Simulation summary

Nb2AsP in Pc, (010) surface, 14.5 Å film by GGA-PBEsol (remark: doubtful: the gap is so narrow that the bands may be crossed or inverted) -> calculated smallest direct gap 0.163 eV
monoclinic BiSbSeTe2 in #10 by HSE -> calculated smallest direct gap 0.458 eV
monoclinic GaAlO3 in C2/m, (100) surface, 5.8 Å film by rSCAN -> calculated smallest direct gap 3.824 eV; vs observed: GaAlO3 (alloy, R-3c): band gap 6.45 eV (film, XPS energy-loss onset)
ZrSnS4 in P2/m, sheet, 2 layers by optB88-vdW (remark: doubtful: the gap is so narrow that the bands may be crossed or inverted) -> calculated smallest direct gap 0.751 eV
beta-SiC (110), 7.7 Å film, hydrogen-capped by GGA-PBE -> calculated smallest direct gap 2.184 eV; vs observed: bulk SiC (cubic, F-43m): smallest direct gap 6.0 eV (300 K)
rutile SnO2 by HSE06@PBE -> calculated smallest direct gap 2.344 eV; vs observed: band gap 3.6 eV (tetragonal)
trigonal InGaNAs (11-20) in #156, 7.5 Å film by GGA-PBEsol -> calculated smallest direct gap 0.579 eV
wurtzite AgBr in P63mc, (11-20) surface, 17.4 Å film by r²SCAN -> calculated smallest direct gap 1.796 eV; vs observed: bulk AgBr (phase not stated): smallest direct gap 4.44 eV (4.2 K, exciton peak plus binding energy, optical absorption)
rhombohedral YInTeSe (11-20) in #160, 6.3 Å film by AM05 -> calculated smallest direct gap 1.277 eV
orthorhombic ordered W0.5Mo0.5Te2 in #59 by HSE06@PBE -> calculated smallest direct gap 1.266 eV
trigonal InGa2AsSb2 (11-20) in #156, 6.6 Å film by BLYP -> calculated smallest direct gap 0.700 eV
rhombohedral SnSb2S2Te2 in #160, freestanding sheet, 2 layers by LDA -> calculated smallest direct gap 0.210 eV